Calculated properties

tetragonal lutetium nickel silicide LuNi₂Si₂ [#139], (001)-plane biaxial strain: -3% | r²SCAN | cell parameter a 3.773 Å | unit-cell edge length c 9.722 Å | mass density 8.363 g/cm³ | nearest-neighbor distance averaged over all atoms 2.393 Å | smallest first-neighbour distance of silicon 2.262 Å | first-shell Si bond distance (max.) 2.365 Å
trigonal ordered In₀.₅Ga₀.₅Sb [#156], ε_[11̄00] = -3%, uniaxial | GGA-PBE | cell parameter a 4.444 Å | unit-cell edge length c 7.507 Å | mass density 5.426 g/cm³ | nearest-neighbor distance averaged over all atoms 2.727 Å | smallest first-neighbour distance of indium 2.801 Å | first-shell In bond distance (max.) 2.869 Å
monoclinic Ni₄Ge₃As₉ [#8] | GGA-PBE | cell parameter a 11.78 Å | unit cell dimension b 8.430 Å | unit-cell edge length c 8.309 Å | cell angle beta (conventional cell) 134.9 °
Ca2RuO4 [Cmce] | r²SCAN | cell parameter a 12.52 Å | unit cell dimension b 5.287 Å | unit-cell edge length c 5.289 Å | mass density 4.654 g/cm³ | nearest-neighbor distance averaged over all atoms 2.069 Å
Sr2HfTiO6 [Pmm2], -3% biaxial strain in the (100) plane | GGA-PBEsol | cell parameter a 4.075 Å | unit cell dimension b 7.695 Å | unit-cell edge length c 3.936 Å | mass density 6.694 g/cm³ | nearest-neighbor distance averaged over all atoms 2.071 Å | smallest first-neighbour distance of hafnium 1.953 Å
orthorhombic silver manganese nickel fluoride Ag₂MnNiF₇ [#74] | PBE+U | cell parameter a 7.760 Å | unit cell dimension b 10.29 Å | unit-cell edge length c 7.619 Å
hexagonal molybdenum rhenium telluride MoReTe₄ [#187] | rev-vdW-DF2 | cell parameter a 3.621 Å | unit-cell edge length c 13.85 Å | mass density 8.370 g/cm³ | nearest-neighbor distance averaged over all atoms 2.719 Å
tetragonal HfZrGe₂O₈ [#82], (001)-plane biaxial strain: +3% | GGA-PBE | cell parameter a 5.048 Å | unit-cell edge length c 10.39 Å | mass density 6.814 g/cm³ | nearest-neighbor distance averaged over all atoms 1.883 Å | smallest first-neighbour distance of hafnium 2.198 Å | first-shell Hf bond distance (max.) 2.254 Å
kalininite (ZnCr₂S₄) | GGA-PBE | cell parameter a 10.03 Å | mass density 3.913 g/cm³ | nearest-neighbor distance averaged over all atoms 2.370 Å | smallest first-neighbour distance of chromium 2.408 Å | first-shell Cr bond distance (max.) 2.408 Å [expt.: a = 9.983 Å (cubic spinel, powder, 300 K, X-ray diffraction), density = 4.045 g/cm³ (kalininite, spinel, natural mineral with minor Cu, V and Sb, calculated from X-ray cell)]
orthorhombic cadmium zinc tin oxide CdZnSnO₄ [#74], ε_[100] = -3%, uniaxial | GGA-PBEsol | cell parameter a 5.986 Å | unit cell dimension b 6.439 Å | unit-cell edge length c 9.196 Å | mass density 6.755 g/cm³ | nearest-neighbor distance averaged over all atoms 2.048 Å | smallest first-neighbour distance of zinc 1.976 Å
monoclinic tantalum titanium carbide Ta₃Ti₂C₅ [#12] | r²SCAN | cell parameter a 9.870 Å | unit cell dimension b 4.423 Å | unit-cell edge length c 6.979 Å | mass density 10.76 g/cm³ | nearest-neighbor distance averaged over all atoms 2.186 Å | cell angle beta (conventional cell) 135.0 °
BaNi2As2 [C2/m], -2% biaxial strain in the (001) plane | GGA-PBE | cell parameter a 12.20 Å | unit cell dimension b 4.086 Å | unit-cell edge length c 4.241 Å | mass density 6.714 g/cm³ | nearest-neighbor distance averaged over all atoms 2.556 Å | smallest first-neighbour distance of barium 3.406 Å
MnFePtNi9 [Amm2] | GGA-PBEsol | cell parameter a 3.526 Å | unit cell dimension b 5.007 Å | unit-cell edge length c 15.03 Å | mass density 10.44 g/cm³ | nearest-neighbor distance averaged over all atoms 2.456 Å | smallest first-neighbour distance of platinum 2.503 Å
trigonal indium gallium aluminum phosphide InGaAlP₃ [#156], (0001)-plane biaxial strain: +2% | GGA-PBEsol | cell parameter a 4.031 Å | unit-cell edge length c 9.623 Å | mass density 3.733 g/cm³ | nearest-neighbor distance averaged over all atoms 2.398 Å | smallest first-neighbour distance of aluminum 2.354 Å | first-shell Al bond distance (max.) 2.432 Å
Hf3S5Te, sheet | GGA-PBE | cell parameter a 3.703 Å | unit cell dimension b 19.22 Å | nearest-neighbor distance averaged over all atoms 2.580 Å | vertical distance between the top and bottom atoms 3.402 Å
monoclinic cobalt palladium silicide CoPdSi₂ [#4], (001)-plane biaxial strain: -0.5% | GGA-PBE | cell parameter a 4.617 Å | unit cell dimension b 4.640 Å | unit-cell edge length c 4.685 Å | mass density 7.333 g/cm³ | nearest-neighbor distance averaged over all atoms 2.399 Å | smallest first-neighbour distance of palladium 2.457 Å
GeSi2C2 [R3m] | rev-vdW-DF2 | cell parameter a 2.895 Å | unit-cell edge length c 52.55 Å | mass density 3.992 g/cm³ | nearest-neighbor distance averaged over all atoms 1.960 Å | smallest first-neighbour distance of silicon 1.835 Å | first-shell Si bond distance (max.) 2.895 Å
Ag3In3Sb2 [Pmm2] | GGA-PBE | cell parameter a 4.738 Å | unit cell dimension b 8.644 Å | unit-cell edge length c 5.170 Å | mass density 7.150 g/cm³ | nearest-neighbor distance averaged over all atoms 2.851 Å
tetragonal bismuth scandium aluminum oxide Bi₂ScAlO₆ [#123], P = 1.5 GPa | GGA-PBEsol | cell parameter a 3.911 Å | unit-cell edge length c 7.680 Å | mass density 8.283 g/cm³ | nearest-neighbor distance averaged over all atoms 2.056 Å | smallest first-neighbour distance of aluminum 1.797 Å | first-shell Al bond distance (max.) 1.955 Å
trigonal Ca₂AsCl [#156] | GGA-PBEsol | cell parameter a 4.312 Å | unit-cell edge length c 7.230 Å | mass density 2.717 g/cm³ | nearest-neighbor distance averaged over all atoms 2.810 Å | smallest first-neighbour distance of arsenic 2.826 Å | first-shell As bond distance (max.) 2.937 Å
tetragonal copper manganese gallium telluride Cu₂MnGaTe₄ [#82], (001)-plane biaxial strain: +1.6% | GGA-PBEsol | cell parameter a 6.034 Å | unit-cell edge length c 11.71 Å | mass density 5.937 g/cm³ | nearest-neighbor distance averaged over all atoms 2.562 Å | smallest first-neighbour distance of gallium 2.648 Å | first-shell Ga bond distance (max.) 2.648 Å
MgSbF5 [P21/c] | GGA-PBE | cell parameter a 5.642 Å | unit cell dimension b 10.16 Å | unit-cell edge length c 8.123 Å | mass density 3.963 g/cm³ | nearest-neighbor distance averaged over all atoms 2.006 Å | cell angle beta (conventional cell) 119.8 °
monoclinic Cr₂Ge₂O₇ [#12] | PBE+U | cell parameter a 6.196 Å | unit cell dimension b 8.731 Å | unit-cell edge length c 4.944 Å | cell angle beta (conventional cell) 100.6 °
paramelaconite (Cu₄O₃) | LDA | cell parameter a 5.731 Å | unit-cell edge length c 9.710 Å | mass density 6.294 g/cm³ | nearest-neighbor distance averaged over all atoms 1.839 Å | smallest first-neighbour distance of oxygen 1.809 Å | first-shell O bond distance (max.) 1.950 Å [expt.: a = 5.84, c = 9.93 Å (paramelaconite, tetragonal), density = 6.04 g/cm³ (paramelaconite, tetragonal)]